DFT results

Within r2SCAN, Cd1 O7 V2 Zn1 (#5) (remark: doubtful: it includes the strain energy of another functional's geometry) is found to have an enthalpy of formation of -2.2 eV/atom.
Within PET-MAD-S 1.6 (machine-learned potential), As on the Te site in a sheet of Pt1 Se3 Te1 Ti1 (substitution level 1/6) is found to have an energy of substitution of 0.8 eV.
Neutral Pb on the Se site (site 2 of 3) in ordered PbSe₀.₅Te₀.₅ (#1) (24-atom simulation cell, with respect to the elemental phases) was studied in WC (remark: doubtful: it includes the strain energy of another functional's geometry), where its defect formation energy equals 2.4 eV.
The (0001) face of hexagonal yttrium(III) oxide (#164) (thickness t = 11.8 Å) was studied in LDA, where its IP equals 6.7 eV.
Within PBE0@PBE, potassium trisulfide (#36) is found to have a calculated direct band gap of 3.108 eV.
A neutral O interstitial defect in Ge1 Si11 (#25) (24 atoms per supercell) was studied in PBE, where its maximum displacement of a host atom from its unrelaxed position equals 0.455 Å.
The (10-10) surface of Zr2NbC2N (P-3m1) (11.2 Å film) was studied in PBE (remark: doubtful: it includes the strain energy of another functional's geometry), where its surface energy equals 3.2 J/m^2.
Within MACE-MPA-0 (machine-learned potential), Hf1 O6 Si1 Sn1 (#3) is found to have a volume of 20 Å³ per atom.
Within PBE, P on the Se site (site 1 of 3) in a sheet of Pd1 S3 Se3 Ta2 (substitution level 1/9) is found to have a lattice parameter a of 3.317 Å, a lattice constant b of 18.71 Å, a thickness between the outermost atoms of 3.649 Å, an average bond length at the dopant site (3 nearest neighbors) of 2.501 Å and a relative variation of the area per atom of -0.972 %.
Within PBEsol, a neutral C vacancy in Ti3CN2 (Immm) (30-atom cell, from the pure elements) is found to have a defect formation energy of 0.8 eV.
A 2D form of beta-indium monoselenide (1L) was studied in r²SCAN+D3(BJ)-ATM, where its electron band mass equals 0.20 m_0.
ordered CsYHgSe₁.₅S₁.₅ (#8) was studied in MS2 (remark: doubtful: it includes the strain energy of another functional's geometry), where its enthalpy of formation equals -1.4 eV/atom.
Within PET-MAD-S 1.6+D3(BJ) (machine-learned potential), Al2 Ga3 In1 N6 (#1) is found to have a G_VRH of 105.8 GPa, an aggregate Young's modulus Y (VRH) of 267.9 GPa, a highest Γ-point phonon frequency of the simulation cell of 739.9 cm⁻¹, an enthalpy of mixing ΔH_mix from the R3 end members InGa₅N₆ and InAl₅N₆ of 1.123 meV/atom, a Poisson's ratio (Voigt–Reuss–Hill average) of 0.265 and a H_V (empirical estimate) of 15.98 GPa.
Within MS2, a film, in (110) orientation, of indium(III) nitride (thickness ≈ 11 Å, Al substituted for the outermost In) is found to have an electron affinity χ of 4.9 eV.
Measurements on SiS2 (Ibam) find a volume of 24.96 Å³/atom (diffraction). orthorhombic silicon disulfide (#72) was studied in LDA, where its volume equals 23 Å³ per atom.
When LiNbO3 (R3c) is measured, the volume is 10.61 Å³/atom (293 K, diffraction). Within PET-MAD-S 1.6 (machine-learned potential), ferroelectric LN is found to have a volume of 11 Å³ per atom.